DFT results

GaInS3 (I4/mcm, no. 140) was studied in DFT-PBEsol (remark: doubtful), where its N(E) within ~0.2 eV of EF equals 0.225 states/eV per atom. In the lab, unstrained NiTe2 (CdI2 type, P-3m1) shows a = 3.87 Å and a density of 7.74 g/cm³ (X-ray density, X-ray powder diffraction). Within PBE+D3(BJ), 1T-NiTe2 (P-3m1) (-2% uniaxial strain along [0001]) is found to have a unit-cell edge length a of 3.857 Å, a unit cell dimension c of 5.017 Å, a crystal density of 8.066 g/cm3, a mean nearest-neighbour distance of 2.575 Å, a shortest Te nearest-neighbour distance of 2.575 Å and a distance from tellurium to the furthest atom in its first coordination sphere of 2.575 Å. In experiments on Pd (Fm-3m), the bulk modulus is 180.8 GPa (fcc). Within DFT (LDA), palladium (Fm-3m, no. 225) is found to have a bulk modulus B0 of 228 GPa. Within DFT-PBEsol, NiCuAl (I4mm) (-2% biaxial strain in the (100) plane) (remark: doubtful) is found to have an average in-plane normal stress (+ tensile, − compressive) of -0.282 GPa. As measured, unstrained Cu2GeHgS4 (I-42m) has a volume of 19.84 Å³/atom (diffraction). stannite Cu2GeHgS4 (under biaxial strain of +1.5% in the (001) plane) was studied in DFT-r2SCAN, where its cell volume per atom equals 20.1 Å³/atom. Within DFT-PBEsol, Al3As2P (P3m1, no. 156) is found to have a formation energy per atom of -0.47 eV/atom. Bi2SbTe3 (P-3m1, no. 164) was studied in PET-OMat-S (machine-learned potential), where its Hill shear modulus equals 20.56 GPa, its modulus of elasticity (Hill average) equals 53.64 GPa, its single-crystal elastic constant C11 equals 87.93 GPa, its single-crystal elastic constant C12 equals 48.41 GPa, its single-crystal elastic constant C13 equals 31.44 GPa and its single-crystal elastic constant C33 equals 46.52 GPa. Within DFT-r2SCAN, Ag2Al5IrRu (Pmm2, no. 25) is found to have a total magnetic moment per atom of 0.18 μB/atom. Experimentally, CoSi2 (Fm-3m) has a Young's modulus of 160 GPa, a C11 of 225 GPa (single crystal, 298 K, ultrasonic), a C12 of 138 GPa (single crystal, 298 K, ultrasonic) and a C44 of 84 GPa (single crystal, 298 K, ultrasonic). Within GFN1-xTB (tight binding), fluorite-type cobalt disilicide (Fm-3m, no. 225) is found to have a Hill shear modulus of 42.34 GPa, a modulus of elasticity (Hill average) of 117.5 GPa, a single-crystal elastic constant C11 of 215.4 GPa, a single-crystal elastic constant C12 of 152.9 GPa and a single-crystal elastic constant C44 of 51.90 GPa. GaAl2PAs2 (P3m1) (+1% uniaxial strain along [0001], other dimensions held) was studied in GLLB-SC, where its theoretical band-gap energy equals 2.17 eV. ILiO6Pb2 (Fm-3m, no. 225) was studied in HSE06@PBE, where its theoretical band-gap energy equals 3.88 eV. Within DFT-PBEsol, GeMo3C3Sn (P3m1) (at 20 GPa) is found to have a N(E) within ~0.2 eV of EF of 0.535 states/eV per atom. Al5In2Sb7 (I-4m2, no. 119) was studied in SevenNet-l3i5 (machine-learned potential), where its single-crystal elastic constant C44 equals 18.42 GPa. K4P2Zn (R-3m, no. 166) (shear strain of +1.5% between the [0001] and [1-100] directions) was studied in SCAN, where its conduction-band effective mass equals 0.29 m₀. Ca2O6SnTi (Pmm2, no. 25) was studied in DFT-HSE06, where its theoretical band-gap energy equals 4.42 eV. Within revPBE, Cl8SbTa (P2, no. 3) is found to have a hole effective mass (harmonic mean over directions) of 1.853 m₀. Within DFT-PBE, ordered CdSe0.5Te0.5 (P3m1, no. 156) (under biaxial strain of +1.6% in the (0001) plane) is found to have a cell volume per atom of 33.6 Å³/atom. CdTeMoO6 (P-421m) (-3% biaxial strain in the (001) plane) was studied in GLLB-SC, where its hole effective mass (harmonic mean over directions) equals 3.302 m₀. Within PBE+U, gadolinium indate (P63cm, no. 185) is found to have a formation energy per atom of -2.94 eV/atom. Within DFT-PBE, hafnium oxysulfide (P213, no. 198) is found to have a cell volume per atom of 15.5 Å³/atom. C2SiTa (P3m1, no. 156) (-4.5% uniaxial strain parallel to [11-20]) was studied in DFT (LDA), where its unit-cell edge length a equals 3.171 Å, its unit cell dimension c equals 16.56 Å, its crystal density equals 8.291 g/cm3, its mean nearest-neighbour distance equals 1.931 Å, its shortest Ta nearest-neighbour distance equals 2.015 Å and its distance from tantalum to the furthest atom in its first coordination sphere equals 2.142 Å. A two-dimensional (2D) nanosheet of sodium tetraiodoaluminate was studied in PBE0@PBE, where its VBM depth below vacuum equals 6.89 eV. In the lab, unstrained Ge3N4 (Fd-3m) shows a highest zone-centre phonon of 856 cm⁻¹ (powder, Raman spectroscopy). gamma-Ge3N4 (Fd-3m) (+1.5% biaxial strain in the (001) plane, other dimensions held) was studied in PET-MAD-S 1.6 (machine-learned potential) (remark: without LO-TO splitting), where its highest optical phonon frequency at Γ equals 812 1/cm. ordered Cs2Sn0.5Ge0.5Br6 (R-3m, no. 166) was studied in HSE06@PBE, where its theoretical Eg^dir equals 2.024 eV. In3Ga3WO12 (R3) was studied in DFT-PBE, where its hole effective mass (harmonic mean over directions) equals 4.394 m₀. Au3CsSe2 (P-3m1, no. 164) (under biaxial strain of -2.25% in the (10-10) plane) was studied in MACE-MPA-0+D3(BJ) (machine-learned potential), where its lowest zone-center optical phonon frequency (negative if imaginary) equals 32.15 1/cm. Within HSE06@PBE, Cs4PbBr6 (R-3c) (on the lattice of Cs4PbI6) is found to have a theoretical Eg^dir of 4.624 eV. Within PET-MAD-S 1.6 (machine-learned potential), O6SnSr2Ti (Fm-3m, no. 225) (under biaxial strain of -1% in the (001) plane) is found to have a strain energy Es of 3.016 meV atom⁻¹ and an average in-plane normal stress (+ tensile, − compressive) of -3.861 GPa. Measurements on Ag (Fm-3m) find a = 4.09 Å (fcc) and a density of 10.5 g/cm³ (cubic close-packed). face-centered cubic silver was studied in DFT-PBE, where its unit-cell edge length a equals 4.147 Å, its crystal density equals 10.04 g/cm3, its mean nearest-neighbour distance equals 2.933 Å and its shortest interatomic distance involving Ag equals 2.933 Å. GdGeZn (P63/mmc, no. 194) was studied in PBE+U, where its formation energy per atom equals -0.65 eV/atom. β-Si3N4 (P63/m) (-3% uniaxial strain along [1-100], other dimensions held) was studied in DFT-PBE, where its lowest zone-center optical phonon frequency (negative if imaginary) equals 161.9 1/cm. Within HSE06@PBE, gallium niobate (C2/m, no. 12) is found to have a theoretical Eg^dir of 5.843 eV.